Simulation summary

[DFT-PBEsol] Pb2ZrSnO6 (P4/mmm): cell volume per atom = 13.9 A^3/atom
[GFN1-xTB (tight binding)] ordered GaP0.2As0.8 (No. 160): cell volume per atom = 23.7 A^3/atom
[r2SCAN+rVV10] ordered Sn1.5Si0.5C (No. 156), biaxial ε∥ = +1.2%, (0001) plane: cell volume per atom = 19.2 A^3/atom
[SevenNet-0 (machine-learned potential)] ruthenium (No. 229): cell volume per atom = 13.8 A^3/atom; vs experimental value: Ru (P63/mmc): volume = 13.55 Å³/atom (diffraction)
[PBE+D4] ordered Mg0.5Cd0.5S (No. 166): cell volume per atom = 18.7 A^3/atom
[PET-MAD-S 1.6 (machine-learned potential)] Br3HgSr (No. 161): cell volume per atom = 35.8 A^3/atom
[PET-MAD-S 1.6 (machine-learned potential)] MoN3W2 (No. 146), biaxial ε∥ = +1.6%, (0001) plane: cell volume per atom = 12.1 A^3/atom
[DFT-PBE] ordered PbSe0.5Te0.5 (No. 115): cell volume per atom = 44.8 A^3/atom